Relaxed structures from a DFT study of interstitial Co in Sc2O3 (Ia-3)

They can include metastable forms and reference structures, such as a clean host or a free molecule. Learned potentials proposed many of the starting structures, and made any amorphous part.

A periodic cell (CoO96Sc64, charge +3), relaxed in r2SCAN:
161
Lattice="-9.8336 -9.8336 0 -9.8336 0 -9.8336 0 -9.8336 -9.8336" pbc="T T T"
O -11.403 -11.167 -18.547
O -16.027 -15.657 -18.284
O -13.631 -13.181 -18.331
Sc -12.611 -14.933 -17.216
Co -12.292 -12.291 -17.208
Sc -11.972 -9.649 -17.2
Sc -14.934 -12.299 -16.888
Sc -9.811 -7.36 -16.845
O -13.415 -10.952 -16.318
O -16.027 -13.84 -16.129
O -10.953 -11.4 -16.085
O -8.556 -8.925 -16.132
O -15.699 -18.264 -16.046
O -13.804 -16.152 -16.034
O -13.181 -13.415 -15.869
O -18.27 -16.049 -15.684
O -11.212 -8.556 -15.658
Sc -7.372 -7.733 -14.753
Sc -12.275 -16.879 -14.727
Sc -14.767 -14.795 -14.728
Sc -17.222 -12.654 -14.727
Sc -9.811 -9.815 -14.704
Sc -12.299 -11.971 -14.567
O -13.363 -18.372 -13.814
O -16.129 -16.031 -13.833
O -11.236 -13.481 -13.778
O -8.447 -11.122 -13.816
O -13.368 -8.556 -13.842
O -10.765 -16.148 -13.461
O -15.657 -13.367 -13.472
O -13.842 -11.212 -13.474
O -8.916 -8.454 -13.469
O -13.461 -15.683 -13.364
O -18.367 -13.816 -13.353
O -8.545 -13.818 -13.35
O -6.214 -8.884 -13.361
O -10.768 -6.312 -13.449
O -11.117 -10.778 -13.348
Sc -14.757 -17.213 -12.638
Sc -9.811 -12.308 -12.619
Sc -11.944 -14.765 -12.264
Sc -16.849 -14.746 -12.289
Sc -12.653 -9.811 -12.278
Sc -7.721 -9.826 -12.286
Sc -2.804 -9.817 -12.319
Sc -11.929 -4.938 -12.304
Sc -4.939 -12.274 -11.963
Sc -9.825 -17.203 -11.944
Sc -14.757 -12.291 -11.927
Sc -9.836 -7.378 -11.933
O -11.121 -18.733 -11.218
O -8.535 -15.699 -11.221
O -13.464 -13.806 -11.231
O -16.05 -10.767 -11.229
O -6.204 -10.765 -11.231
O -11.13 -8.883 -11.234
O -8.551 -5.834 -11.212
O -10.766 -13.363 -11.112
O -18.759 -11.215 -11.109
O -8.896 -11.219 -11.127
O -13.815 -8.437 -11.133
O -3.983 -8.435 -11.122
O -5.864 -6.305 -11.13
O -10.741 -3.537 -11.108
O -11.219 -16.044 -10.769
O -16.152 -13.452 -10.782
O -6.303 -13.461 -10.765
O -13.36 -11.115 -10.784
O -3.513 -11.101 -10.805
O -8.444 -8.536 -10.782
O -11.214 -6.193 -10.741
Sc -12.284 -2.777 -10.016
Sc -9.815 -19.621 -9.854
Sc -17.195 -11.929 -9.854
Sc -2.474 -7.703 -9.855
Sc -9.787 -4.939 -9.851
Sc -7.378 -16.85 -9.829
Sc -14.746 -14.741 -9.834
Sc -9.833 -14.746 -9.825
Sc -12.289 -12.636 -9.827
Sc -7.402 -11.945 -9.848
Sc -14.751 -9.832 -9.833
Sc -9.841 -9.832 -9.829
Sc -4.93 -9.819 -9.847
Sc -12.291 -7.738 -9.84
Sc -7.369 -7.028 -9.841
O -8.435 -13.464 -8.889
O -11.231 -11.116 -8.895
O -16.147 -8.533 -8.898
O -6.315 -8.545 -8.9
O -13.371 -6.192 -8.925
O -3.531 -6.196 -8.9
O -8.432 -3.632 -8.887
O -15.702 -11.221 -8.55
O -5.888 -11.236 -8.564
O -8.884 -16.152 -8.536
O -13.813 -13.352 -8.549
O -10.777 -8.434 -8.547
O -0.945 -8.431 -8.548
O -8.901 -6.303 -8.545
O -8.557 -0.908 -8.453
O -11.118 -13.811 -8.436
O -8.554 -10.766 -8.448
O -13.469 -8.881 -8.443
O -3.649 -8.862 -8.43
O -6.211 -5.852 -8.447
O -11.169 -3.796 -8.264
Sc -9.839 -12.288 -7.719
Sc -14.772 -7.388 -7.737
Sc -4.933 -7.348 -7.721
Sc -9.65 -2.45 -7.694
Sc -7.739 -14.757 -7.375
Sc -16.845 -9.825 -7.374
Sc -11.947 -9.836 -7.372
Sc -7.047 -9.811 -7.39
Sc -7.703 -4.938 -7.358
Sc -2.804 -4.911 -7.377
Sc -9.817 -7.401 -7.028
Sc -4.912 -2.459 -7.029
O -13.466 -10.77 -6.313
O -8.539 -8.896 -6.302
O -11.101 -5.886 -6.319
O -1.281 -5.866 -6.306
O -6.197 -3.982 -6.301
O -8.882 -13.36 -6.198
O -10.771 -11.229 -6.199
O -5.848 -8.447 -6.204
O -3.973 -6.314 -6.202
O -8.863 -3.513 -6.184
O -6.319 -11.117 -5.86
O -3.519 -3.632 -5.854
O -6.315 -1.285 -5.859
O -11.218 -8.553 -5.849
O -8.434 -6.205 -5.849
Sc -12.294 -11.946 -4.921
Sc -14.751 -9.836 -4.924
Sc -9.837 -9.841 -4.915
Sc -4.962 -9.811 -4.898
Sc -7.38 -7.722 -4.908
Sc -2.458 -7.01 -4.909
Sc -9.819 -4.93 -4.902
Sc -4.908 -4.916 -4.919
Sc 0.001 -4.916 -4.915
Sc -7.348 -2.804 -4.9
O -8.432 -11.13 -3.966
O -6.305 -6.214 -3.966
O -1.389 -3.634 -3.965
O -8.884 -8.445 -3.619
O -5.853 -3.53 -3.621
O -3.985 -1.385 -3.637
O -11.119 -10.776 -3.517
O -6.198 -8.916 -3.537
O -3.619 -5.866 -3.514
Sc -9.826 -12.291 -2.821
Sc -4.912 -7.372 -2.816
Sc -7.733 -9.837 -2.461
Sc -7.027 -4.924 -2.462
O -3.632 -3.971 -1.401
O -5.832 -6.295 -1.28
O -8.453 -8.552 -0.917
Sc -4.938 -4.933 -0.044

A periodic cell (CoO96Sc64, charge +1, atomic moments summing to 2 μB), relaxed in r2SCAN:
161
Lattice="-9.8336 -9.8336 0 -9.8336 0 -9.8336 0 -9.8336 -9.8336" pbc="T T T"
O -11.214 -11.136 -18.745
O -13.81 -13.354 -18.378
O -16.033 -15.685 -18.275
Sc -12.641 -14.754 -17.208
Sc -11.942 -9.948 -17.214
Sc -14.758 -12.304 -16.856
Sc -9.718 -7.381 -16.859
O -16.04 -13.812 -16.141
O -13.466 -10.79 -16.146
O -8.531 -8.913 -16.131
O -15.688 -18.274 -16.037
O -13.812 -16.145 -16.037
O -10.77 -11.248 -16.034
O -18.252 -16.035 -15.687
O -13.359 -13.467 -15.686
O -11.253 -8.539 -15.736
Sc -12.29 -16.859 -14.755
Sc -14.748 -14.753 -14.749
Sc -17.21 -12.644 -14.748
Sc -12.299 -11.955 -14.738
Sc -9.839 -9.839 -14.745
Sc -7.361 -7.734 -14.735
O -13.356 -18.381 -13.813
O -16.144 -16.04 -13.806
O -11.224 -13.461 -13.813
O -8.448 -11.122 -13.821
O -13.354 -8.551 -13.795
O -10.768 -16.142 -13.467
O -15.692 -13.357 -13.459
O -13.817 -11.228 -13.464
O -8.906 -8.441 -13.467
O -13.46 -15.692 -13.355
O -18.38 -13.824 -13.364
O -8.542 -13.81 -13.356
O -11.126 -10.77 -13.359
O -6.209 -8.9 -13.356
O -10.755 -6.298 -13.449
Sc -14.755 -17.208 -12.653
Sc -9.832 -12.291 -12.643
Sc -16.851 -14.75 -12.289
Sc -11.939 -14.743 -12.304
Sc -12.643 -9.841 -12.28
Sc -7.73 -9.836 -12.294
Sc -2.815 -9.849 -12.306
Sc -11.933 -4.902 -12.278
Sc -9.82 -17.201 -11.955
Sc -14.751 -12.294 -11.94
Sc -4.917 -12.29 -11.936
Sc -9.827 -7.377 -11.931
O -11.117 -18.73 -11.248
O -8.546 -15.686 -11.226
O -13.457 -13.816 -11.225
O -16.04 -10.776 -11.227
O -6.202 -10.762 -11.22
O -11.122 -8.892 -11.23
O -8.54 -5.853 -11.228
O -10.767 -13.357 -11.12
O -18.737 -11.22 -11.12
O -8.89 -11.228 -11.125
O -3.994 -8.454 -11.136
O -13.814 -8.443 -11.117
O -5.842 -6.311 -11.117
O -10.767 -3.523 -11.126
O -11.229 -16.034 -10.79
O -16.135 -13.464 -10.762
O -6.309 -13.459 -10.776
O -13.359 -11.124 -10.771
O -3.522 -11.118 -10.761
O -8.438 -8.545 -10.778
O -11.225 -6.204 -10.772
Sc -2.463 -7.725 -9.949
Sc -7.362 -16.857 -9.841
Sc -9.833 -14.75 -9.834
Sc -14.744 -14.747 -9.839
Sc -12.284 -12.63 -9.846
Sc -17.211 -11.937 -9.834
Sc -7.373 -11.941 -9.835
Sc -14.751 -9.832 -9.831
Sc -9.835 -9.831 -9.835
Sc -4.921 -9.839 -9.827
Sc -12.292 -7.725 -9.829
Sc -7.388 -7.018 -9.849
Sc -14.747 -4.916 -9.832
Sc -9.835 -4.92 -9.831
Sc -12.292 -2.819 -9.839
O -8.44 -13.464 -8.899
O -11.225 -11.117 -8.898
O -16.147 -8.544 -8.893
O -6.331 -8.55 -8.896
O -13.356 -6.204 -8.897
O -8.439 -3.625 -8.899
O -3.495 -6.212 -8.847
O -8.877 -16.147 -8.55
O -13.814 -13.336 -8.55
O -15.694 -11.228 -8.544
O -5.853 -11.224 -8.541
O -10.77 -8.439 -8.547
O -0.986 -8.413 -8.539
O -8.895 -6.31 -8.547
O -6.218 -5.839 -8.453
O -11.117 -13.793 -8.438
O -8.544 -10.772 -8.443
O -13.464 -8.897 -8.439
O -3.623 -8.849 -8.413
O -11.121 -3.978 -8.441
O -8.55 -0.928 -8.44
Sc -9.826 -12.28 -7.727
Sc -14.746 -7.374 -7.725
Sc -5.03 -7.37 -7.725
Sc -9.819 -2.472 -7.733
Sc -7.712 -14.738 -7.383
Sc -16.848 -9.84 -7.376
Sc -11.943 -9.829 -7.376
Sc -7.038 -9.846 -7.367
Co -2.456 -7.374 -7.378
Sc -7.736 -4.911 -7.374
Sc -2.808 -4.802 -7.369
Sc -9.837 -7.376 -7.026
Sc -4.931 -2.445 -7.017
O -13.463 -10.772 -6.309
O -8.55 -8.899 -6.308
O -11.119 -5.853 -6.312
O -1.294 -5.902 -6.338
O -6.2 -3.989 -6.309
O -8.897 -13.36 -6.209
O -10.773 -11.23 -6.206
O -5.872 -8.438 -6.2
O -3.932 -6.337 -6.211
O -8.89 -3.523 -6.206
O -11.227 -8.547 -5.854
O -8.436 -6.207 -5.857
O -6.311 -1.292 -5.85
O -6.31 -11.12 -5.85
O -3.536 -3.614 -5.839
Sc -9.829 -14.746 -4.923
Sc -12.29 -11.931 -4.911
Sc -14.747 -9.831 -4.919
Sc -9.835 -9.835 -4.919
Sc -4.917 -9.834 -4.916
Sc -7.386 -7.728 -4.909
Sc -9.832 -4.919 -4.919
Sc -4.921 -4.923 -4.912
Sc -7.373 -2.815 -4.915
Sc -2.453 -7.026 -4.803
O -8.44 -11.125 -3.974
O -6.307 -6.21 -3.98
O -1.393 -3.633 -3.99
O -8.895 -8.443 -3.628
O -5.846 -3.531 -3.629
O -3.982 -1.395 -3.625
O -11.122 -10.777 -3.522
O -6.203 -8.9 -3.523
O -3.632 -5.855 -3.502
Sc -9.832 -12.295 -2.814
Sc -4.928 -7.384 -2.796
Sc -7.726 -9.836 -2.457
Sc -7.023 -4.916 -2.459
O -3.627 -3.974 -1.395
O -5.853 -6.309 -1.289
O -8.442 -8.542 -0.936
Sc -9.828 -9.828 -0.004

A periodic cell (CoO96Sc64, charge -1), relaxed in r2SCAN with forces of up to 0.18 eV/Å left:
161
Lattice="-9.8336 -9.8336 0 -9.8336 0 -9.8336 0 -9.8336 -9.8336" pbc="T T T"
O -11.287 -11.176 -18.767
O -13.836 -13.373 -18.383
O -16.052 -15.7 -18.261
Co -9.376 -9.412 -17.611
Sc -12.652 -14.749 -17.212
Sc -11.918 -9.832 -17.21
Sc -14.745 -12.284 -16.863
Sc -9.831 -7.278 -16.793
O -16.033 -13.8 -16.142
O -13.472 -10.774 -16.14
O -15.645 -18.26 -16.034
O -13.807 -16.137 -16.041
O -10.815 -11.279 -16.014
O -8.469 -8.873 -16.03
O -18.25 -15.988 -15.653
O -13.359 -13.464 -15.691
O -11.263 -8.513 -15.618
Sc -12.293 -16.855 -14.752
Sc -14.747 -14.748 -14.752
Sc -9.838 -14.747 -14.756
Sc -17.204 -12.64 -14.752
Sc -9.857 -9.828 -14.76
Sc -12.308 -11.947 -14.743
Sc -7.363 -7.713 -14.73
O -13.356 -18.379 -13.817
O -16.128 -16.029 -13.799
O -11.232 -13.466 -13.811
O -8.447 -11.125 -13.814
O -13.377 -8.533 -13.803
O -10.77 -16.142 -13.472
O -15.683 -13.353 -13.463
O -13.825 -11.216 -13.459
O -13.456 -15.687 -13.359
O -18.375 -13.806 -13.352
O -8.552 -13.82 -13.357
O -6.201 -8.893 -13.351
O -8.897 -8.436 -13.44
O -10.773 -6.296 -13.449
O -11.129 -10.777 -13.346
Sc -14.742 -17.208 -12.643
Sc -9.838 -12.289 -12.649
Sc -11.935 -14.752 -12.292
Sc -16.852 -14.75 -12.291
Sc -12.643 -9.825 -12.302
Sc -7.735 -9.833 -12.298
Sc -2.827 -9.837 -12.301
Sc -11.954 -4.919 -12.289
Sc -9.834 -17.21 -11.957
Sc -14.737 -12.295 -11.944
Sc -4.932 -12.298 -11.946
Sc -9.834 -7.375 -11.942
O -11.158 -18.692 -11.285
O -8.554 -15.697 -11.217
O -13.454 -13.819 -11.228
O -18.663 -11.296 -11.179
O -16.015 -10.776 -11.24
O -6.213 -10.773 -11.231
O -11.122 -8.892 -11.227
O -8.542 -5.859 -11.233
O -10.773 -13.348 -11.124
O -8.902 -11.224 -11.126
O -13.804 -8.434 -11.124
O -3.993 -8.447 -11.126
O -5.85 -6.317 -11.122
O -10.781 -3.53 -11.131
O -11.229 -16.029 -10.777
O -16.121 -13.478 -10.78
O -6.326 -13.466 -10.772
O -13.335 -11.125 -10.787
O -3.54 -11.135 -10.788
O -8.44 -8.547 -10.764
O -11.232 -6.204 -10.771
Sc -7.427 -16.904 -9.798
Sc -4.947 -14.77 -9.837
Sc -9.836 -14.743 -9.835
Sc -12.291 -12.645 -9.835
Sc -17.181 -11.972 -9.846
Sc -7.381 -11.934 -9.839
Sc -14.728 -9.841 -9.845
Sc -9.836 -9.832 -9.837
Sc -4.914 -9.836 -9.835
Sc -12.291 -7.724 -9.837
Sc -2.447 -7.732 -9.834
Sc -7.374 -7.024 -9.837
Sc -9.833 -4.92 -9.838
Sc -4.906 -4.928 -9.835
Sc -12.316 -2.84 -9.843
O -8.444 -13.44 -8.897
O -11.231 -11.12 -8.897
O -16.093 -8.545 -8.922
O -6.314 -8.546 -8.899
O -13.362 -6.205 -8.902
O -3.523 -6.208 -8.897
O -8.436 -3.664 -8.911
O -15.628 -11.234 -8.561
O -0.96 -8.41 -8.556
O -8.909 -16.081 -8.528
O -13.813 -13.363 -8.546
O -5.862 -11.229 -8.55
O -10.771 -8.44 -8.548
O -8.897 -6.326 -8.55
O -11.133 -4.005 -8.452
O -8.47 -1.068 -8.474
O -11.127 -13.805 -8.44
O -8.549 -10.764 -8.443
O -13.447 -8.896 -8.444
O -3.637 -8.9 -8.447
O -6.204 -5.859 -8.444
Sc -9.838 -12.287 -7.728
Sc -14.74 -7.374 -7.735
Sc -4.911 -7.382 -7.731
Sc -9.858 -2.467 -7.73
Sc -7.725 -14.727 -7.375
Sc -16.783 -9.826 -7.389
Sc -11.942 -9.834 -7.377
Sc -7.025 -9.833 -7.38
Sc -7.729 -4.922 -7.384
Sc -2.822 -4.915 -7.373
Sc -9.837 -7.375 -7.027
Sc -4.914 -2.462 -7.02
O -13.46 -10.77 -6.311
O -8.55 -8.896 -6.323
O -11.125 -5.854 -6.315
O -1.328 -5.781 -6.26
O -6.213 -3.982 -6.316
O -8.896 -13.333 -6.203
O -10.78 -11.228 -6.206
O -5.861 -8.437 -6.212
O -4 -6.304 -6.206
O -8.899 -3.528 -6.213
O -6.313 -11.119 -5.859
O -11.234 -8.543 -5.861
O -8.445 -6.207 -5.86
O -3.537 -3.626 -5.849
O -6.298 -1.3 -5.845
Sc -9.838 -14.726 -4.903
Sc -12.3 -11.942 -4.918
Sc -9.84 -9.832 -4.922
Sc -4.911 -9.825 -4.925
Sc -7.381 -7.727 -4.925
Sc -2.474 -7 -4.903
Sc -4.933 -4.915 -4.914
Sc -7.383 -2.81 -4.921
Sc -4.918 -0.001 -4.918
O -8.45 -11.123 -4.011
O -6.325 -6.207 -3.976
O -1.408 -3.625 -3.975
O -8.901 -8.441 -3.654
O -5.872 -3.527 -3.628
O -3.988 -1.402 -3.636
O -11.127 -10.772 -3.526
O -6.21 -8.894 -3.535
O -3.652 -5.849 -3.512
Sc -9.835 -12.298 -2.823
Sc -4.934 -7.376 -2.801
Sc -7.713 -9.848 -2.481
Sc -7.037 -4.929 -2.449
O -3.657 -3.997 -1.402
O -5.886 -6.332 -1.275
O -8.439 -8.564 -1.004
Sc -0.05 -0.086 -0.128

A periodic cell (CoO96Sc64, charge -3), relaxed in r2SCAN:
161
Lattice="-9.8336 -9.8336 0 -9.8336 0 -9.8336 0 -9.8336 -9.8336" pbc="T T T"
O -11.295 -11.16 -18.833
O -13.851 -13.357 -18.381
O -16.066 -15.689 -18.252
Co -9.287 -9.572 -17.445
Sc -12.651 -14.722 -17.223
Sc -11.867 -9.888 -17.194
Sc -14.758 -12.271 -16.859
Sc -9.817 -7.321 -16.813
O -16.055 -13.793 -16.143
O -13.53 -10.773 -16.136
O -15.633 -18.236 -16.026
O -13.805 -16.135 -16.044
O -10.992 -11.485 -15.971
O -8.468 -8.726 -15.999
O -13.4 -13.481 -15.689
O -18.253 -15.943 -15.644
O -11.299 -8.519 -15.613
Sc -9.847 -9.909 -14.917
Sc -14.761 -19.651 -14.765
Sc -12.297 -16.843 -14.757
Sc -14.765 -14.754 -14.766
Sc -9.848 -14.715 -14.769
Sc -17.211 -12.631 -14.761
Sc -12.372 -11.982 -14.698
Sc -7.381 -7.69 -14.707
O -13.351 -18.369 -13.814
O -16.125 -16.017 -13.783
O -11.256 -13.494 -13.786
O -8.448 -11.133 -13.808
O -13.393 -8.519 -13.804
O -10.773 -16.141 -13.478
O -15.686 -13.345 -13.473
O -10.776 -6.282 -13.455
O -13.463 -15.684 -13.36
O -18.377 -13.796 -13.36
O -8.561 -13.818 -13.361
O -13.885 -11.175 -13.439
O -8.897 -8.433 -13.422
O -11.156 -10.806 -13.33
O -6.197 -8.884 -13.345
Sc -9.86 -12.274 -12.659
Sc -14.739 -17.209 -12.636
Sc -11.938 -14.763 -12.283
Sc -16.855 -14.745 -12.296
Sc -12.642 -9.818 -12.319
Sc -7.759 -9.823 -12.322
Sc -2.822 -9.829 -12.294
Sc -11.954 -4.91 -12.291
Sc -9.835 -17.201 -11.961
Sc -9.831 -7.371 -11.954
Sc -14.744 -12.286 -11.946
Sc -4.934 -12.288 -11.948
O -11.144 -18.691 -11.283
O -16.017 -10.772 -11.263
O -8.564 -15.684 -11.213
O -13.455 -13.815 -11.229
O -18.686 -11.272 -11.233
O -6.22 -10.761 -11.237
O -11.127 -8.88 -11.231
O -8.539 -5.85 -11.235
O -10.779 -3.525 -11.151
O -10.781 -13.338 -11.121
O -8.915 -11.214 -11.128
O -13.802 -8.425 -11.129
O -3.981 -8.442 -11.123
O -5.85 -6.319 -11.119
O -11.232 -16.031 -10.771
O -16.11 -13.49 -10.798
O -6.336 -13.453 -10.773
O -13.332 -11.122 -10.792
O -3.551 -11.13 -10.799
O -8.443 -8.538 -10.756
O -11.237 -6.192 -10.775
Sc -17.19 -11.97 -9.89
Sc -14.736 -14.763 -9.835
Sc -4.957 -14.764 -9.837
Sc -9.842 -14.732 -9.839
Sc -12.295 -12.638 -9.839
Sc -7.385 -11.914 -9.848
Sc -14.735 -9.836 -9.848
Sc -9.842 -9.815 -9.847
Sc -4.905 -9.832 -9.834
Sc -2.426 -7.758 -9.804
Sc -12.293 -7.711 -9.846
Sc -7.378 -7.016 -9.836
Sc -9.841 -4.886 -9.828
Sc -12.298 -2.835 -9.832
Sc -7.466 -16.924 -9.745
O -16.044 -8.528 -8.95
O -8.452 -13.414 -8.905
O -11.235 -11.105 -8.905
O -6.309 -8.539 -8.908
O -13.37 -6.195 -8.907
O -3.507 -6.209 -8.898
O -8.419 -3.654 -8.921
O -8.433 -0.998 -8.678
O -13.812 -13.365 -8.552
O -15.621 -11.25 -8.581
O -5.874 -11.218 -8.555
O -10.769 -8.423 -8.553
O -8.898 -6.31 -8.553
O -8.939 -16.032 -8.526
O -13.435 -8.89 -8.452
O -0.908 -8.448 -8.541
O -11.145 -4.005 -8.469
O -11.132 -13.785 -8.44
O -8.557 -10.744 -8.449
O -3.631 -8.899 -8.445
O -6.201 -5.853 -8.447
Sc -9.842 -12.271 -7.739
Sc -14.745 -7.372 -7.74
Sc -4.899 -7.383 -7.74
Sc -9.818 -2.321 -7.7
Sc -7.744 -14.714 -7.377
Sc -16.814 -9.802 -7.407
Sc -11.941 -9.818 -7.386
Sc -7.03 -9.818 -7.388
Sc -7.738 -4.891 -7.392
Sc -2.82 -4.907 -7.372
Sc -9.841 -7.352 -7.032
Sc -4.924 -2.441 -7.03
O -13.456 -10.755 -6.321
O -8.558 -8.879 -6.337
O -11.131 -5.843 -6.32
O -1.322 -5.779 -6.282
O -6.205 -3.975 -6.324
O -8.911 -13.311 -6.21
O -10.783 -11.214 -6.217
O -5.875 -8.418 -6.221
O -4 -6.296 -6.212
O -8.884 -3.52 -6.213
O -6.343 -11.101 -5.867
O -11.239 -8.529 -5.87
O -8.454 -6.192 -5.864
O -3.538 -3.613 -5.855
O -6.276 -1.298 -5.827
Sc -9.85 -14.722 -4.918
Sc -12.307 -11.924 -4.926
Sc -9.844 -9.82 -4.936
Sc -4.919 -9.81 -4.936
Sc -7.389 -7.71 -4.933
Sc -2.463 -7.008 -4.917
Sc -4.933 -4.906 -4.917
Sc -7.391 -2.789 -4.936
O -8.46 -11.109 -4.04
O -6.332 -6.193 -3.98
O -1.423 -3.613 -3.988
O -8.914 -8.429 -3.675
O -5.873 -3.524 -3.629
O -3.988 -1.393 -3.641
O -11.133 -10.756 -3.542
O -6.226 -8.871 -3.545
O -3.655 -5.843 -3.514
Sc -9.843 -12.286 -2.841
Sc -4.942 -7.366 -2.798
Sc -7.723 -9.837 -2.498
Sc -7.048 -4.923 -2.445
O -3.664 -3.991 -1.408
O -5.889 -6.319 -1.274
O -8.429 -8.542 -1.047
Sc -9.823 -9.859 -0.082

A periodic cell (CoO96Sc64, charge -2, atomic moments summing to 0.7 μB), relaxed in r2SCAN:
161
Lattice="-9.8336 -9.8336 0 -9.8336 0 -9.8336 0 -9.8336 -9.8336" pbc="T T T"
O -11.284 -11.16 -18.809
O -13.837 -13.361 -18.383
O -16.056 -15.691 -18.261
Co -9.284 -9.568 -17.457
Sc -12.646 -14.735 -17.222
Sc -11.89 -9.875 -17.197
Sc -14.751 -12.276 -16.862
Sc -9.827 -7.291 -16.81
O -16.043 -13.796 -16.147
O -13.508 -10.774 -16.139
O -15.645 -18.242 -16.029
O -13.804 -16.137 -16.045
O -10.935 -11.409 -15.984
O -8.491 -8.729 -16.01
O -18.25 -15.946 -15.651
O -13.38 -13.476 -15.694
O -11.28 -8.518 -15.628
Sc -9.839 -9.882 -14.86
Sc -14.758 -19.654 -14.762
Sc -12.292 -16.847 -14.759
Sc -14.753 -14.75 -14.763
Sc -9.84 -14.73 -14.765
Sc -17.205 -12.632 -14.762
Sc -12.347 -11.973 -14.715
Sc -7.374 -7.688 -14.714
O -13.351 -18.371 -13.816
O -16.122 -16.019 -13.791
O -11.244 -13.485 -13.795
O -8.443 -11.129 -13.811
O -13.382 -8.526 -13.807
O -10.768 -16.144 -13.475
O -15.682 -13.347 -13.472
O -10.772 -6.287 -13.457
O -13.456 -15.685 -13.362
O -18.373 -13.797 -13.359
O -8.556 -13.817 -13.361
O -13.858 -11.191 -13.448
O -8.895 -8.437 -13.429
O -11.141 -10.793 -13.342
O -6.196 -8.883 -13.347
Sc -9.85 -12.278 -12.657
Sc -14.737 -17.208 -12.638
Sc -11.932 -14.761 -12.287
Sc -16.85 -14.747 -12.296
Sc -12.638 -9.822 -12.314
Sc -7.746 -9.825 -12.314
Sc -2.821 -9.831 -12.3
Sc -11.949 -4.912 -12.292
Sc -9.829 -17.206 -11.96
Sc -9.83 -7.373 -11.951
Sc -14.736 -12.29 -11.948
Sc -4.929 -12.29 -11.949
O -11.141 -18.697 -11.278
O -16.015 -10.776 -11.258
O -8.555 -15.689 -11.218
O -13.449 -13.818 -11.23
O -18.68 -11.273 -11.225
O -6.212 -10.764 -11.237
O -11.123 -8.884 -11.231
O -8.537 -5.853 -11.237
O -10.773 -13.345 -11.123
O -8.906 -11.218 -11.128
O -13.802 -8.43 -11.129
O -3.974 -8.44 -11.121
O -5.848 -6.318 -11.121
O -10.775 -3.526 -11.145
O -11.222 -16.036 -10.769
O -16.109 -13.488 -10.795
O -6.326 -13.457 -10.775
O -13.332 -11.124 -10.79
O -3.541 -11.131 -10.796
O -8.439 -8.542 -10.76
O -11.233 -6.197 -10.775
Sc -17.186 -11.976 -9.885
Sc -7.434 -16.909 -9.779
Sc -14.733 -14.766 -9.838
Sc -4.945 -14.762 -9.837
Sc -9.834 -14.736 -9.838
Sc -12.289 -12.641 -9.84
Sc -7.38 -11.921 -9.848
Sc -14.734 -9.838 -9.848
Sc -9.838 -9.821 -9.845
Sc -4.903 -9.834 -9.837
Sc -2.423 -7.754 -9.811
Sc -12.291 -7.718 -9.845
Sc -7.373 -7.021 -9.838
Sc -9.835 -4.901 -9.834
Sc -12.298 -2.834 -9.838
O -8.445 -13.426 -8.905
O -11.23 -11.111 -8.904
O -16.066 -8.533 -8.943
O -6.302 -8.543 -8.906
O -13.364 -6.2 -8.907
O -3.505 -6.212 -8.899
O -8.42 -3.664 -8.921
O -13.809 -13.365 -8.552
O -15.631 -11.248 -8.578
O -5.865 -11.222 -8.555
O -10.769 -8.43 -8.552
O -8.893 -6.317 -8.554
O -8.471 -1.039 -8.643
O -8.92 -16.062 -8.53
O -13.441 -8.893 -8.451
O -0.9 -8.46 -8.532
O -11.132 -3.997 -8.459
O -11.126 -13.795 -8.441
O -8.55 -10.752 -8.45
O -3.622 -8.901 -8.446
O -6.196 -5.857 -8.446
Sc -9.837 -12.276 -7.737
Sc -14.743 -7.375 -7.739
Sc -4.899 -7.383 -7.738
Sc -9.827 -2.386 -7.714
Sc -7.731 -14.717 -7.379
Sc -16.806 -9.819 -7.398
Sc -11.94 -9.823 -7.386
Sc -7.025 -9.823 -7.387
Sc -7.73 -4.905 -7.391
Sc -2.819 -4.908 -7.375
Sc -9.836 -7.361 -7.033
Sc -4.92 -2.448 -7.03
O -13.458 -10.759 -6.32
O -8.551 -8.884 -6.333
O -11.125 -5.847 -6.319
O -1.319 -5.783 -6.277
O -6.205 -3.978 -6.322
O -8.902 -13.316 -6.211
O -10.781 -11.218 -6.216
O -5.865 -8.425 -6.22
O -3.994 -6.3 -6.211
O -8.887 -3.526 -6.216
O -6.328 -11.107 -5.866
O -11.234 -8.534 -5.869
O -8.447 -6.199 -5.863
O -3.535 -3.616 -5.856
O -6.284 -1.298 -5.835
Sc -9.842 -14.717 -4.913
Sc -12.304 -11.927 -4.926
Sc -9.839 -9.825 -4.935
Sc -4.914 -9.818 -4.933
Sc -7.381 -7.716 -4.932
Sc -2.464 -7.009 -4.913
Sc -4.929 -4.909 -4.919
Sc -7.386 -2.797 -4.933
O -8.452 -11.112 -4.034
O -6.325 -6.198 -3.98
O -1.417 -3.615 -3.986
O -8.904 -8.434 -3.666
O -5.868 -3.525 -3.631
O -3.986 -1.393 -3.64
O -11.129 -10.759 -3.538
O -6.215 -8.88 -3.544
O -3.648 -5.846 -3.516
Sc -9.839 -12.289 -2.84
Sc -4.934 -7.371 -2.802
Sc -7.715 -9.841 -2.496
Sc -7.04 -4.923 -2.451
O -3.655 -3.991 -1.407
O -5.882 -6.32 -1.278
O -8.429 -8.551 -1.024
Sc -9.838 -9.882 -0.102
